{"formula": "Cu₃Mn", "sg": "Pm3̄m, #221", "xc": "SevenNet-l3i5 (machine-learned potential)", "remark": "not the ground state", "bulk modulus [GPa]": 130}
{"formula": "fcc Ta", "xc": "optB88-vdW", "volume [Å³ per atom]": 19, "observed": "Ta (P-421m): volume = 18.44 Å³/atom (295 K, diffraction)"}
{"formula": "NiYGe₂", "sg": "Cmcm, #63", "xc": "DFT (r2SCAN)", "lattice constant a [Å]": 4.102, "lattice constant b [Å]": 16.69, "lattice constant c [Å]": 4.106, "density [g/cm³]": 6.919, "mean distance to the nearest neighbour [Å]": 2.508, "shortest distance from Ge to its first shell of neighbours [Å]": 2.282}
{"formula": "AgInSe2", "sg": "R-3m", "xc": "MACE-MPA-0 (machine-learned potential)", "volume [Å³ per atom]": 23, "observed": "AgInSe2 (I-42d): volume = 27.00 Å³/atom (diffraction)"}
{"formula": "beta-acetonitrile (C₂H₃N)", "sg": "Cmc2₁, #36", "case": "+1.5% strain applied along the [010] axis", "xc": "HSE06+D3", "calculated smallest direct gap [eV]": 8.419, "energy relative to the unstrained cell [meV/atom]": -0.130, "uniaxial stress, positive in tension [GPa]": 0.215}
{"formula": "Eu2Rh2Al8SiGe3", "sg": "I4mm", "case": "at 16 GPa", "xc": "DFT-PBEsol", "lattice constant a [Å]": 5.649, "lattice constant c [Å]": 15.93, "density [g/cm³]": 6.348, "mean distance to the nearest neighbour [Å]": 2.460, "shortest distance from Si to its first shell of neighbours [Å]": 2.269, "longest distance from Si to its first shell of neighbours [Å]": 2.467}
{"formula": "C₆H₁₁NSe₅", "sg": "P1, #1", "case": "at 4 gigapascals", "xc": "HSE06+D3", "calculated band gap [eV]": 2.1}
{"formula": "Ta2PdS6", "sg": "C2/m", "case": "+1.5% biaxial strain in the (001) plane", "xc": "r2SCAN+D3(BJ)", "energy relative to the unstrained cell [meV/atom]": 3.288, "mean in-plane stress, positive in tension [GPa]": 1.852}